CaLaCrTiO6 (P21), (100) surface
functional: r2SCAN+U
surface energy: 1.36 J/m²

InSiSe3 (R-3), temperature: 300
functional: r2SCAN+rVV10
lattice thermal conductivity along c at 300 K by the Boltzmann equation in r2SCAN: 1.36 W/(m K)

orthorhombic Ca2Pd2Ge (calcium palladium germanide) (Fdd2), (111)-oriented surface
functional: r²SCAN
surface energy: 0.94 J/m²

trigonal BiAlTeO6 (P-31c)
functional: Meep, on r2SCAN+rVV10 with the gap of HSE06
efficiency of a flat lens's zone at 633 nm: 31.3 %

rhodonite (MnSiO3) (P-1)
functional: r2SCAN+U
volume: 11.7 Å³ per atom
lab value: volume = 11.50 Å³/atom (diffraction)

Heusler ScPd2Sn
functional: the Boltzmann equation for a metal (r2SCAN, scaled by Ziman's formula, with PBEsol's spin-orbit correction)
phonon-limited resistivity at 77 K by Ziman's formula in r2SCAN, with any correction for spin-orbit coupling: 11.29 μΩ cm

GaSCl (Pca21)
functional: r2SCAN+rVV10
remark: without LO-TO splitting
top optical phonon: 423 cm⁻¹

orthorhombic Sc2BiTe (scandium bismuth telluride) (Pbcm), (100)-oriented surface
functional: r²SCAN
surface energy: 0.77 J/m²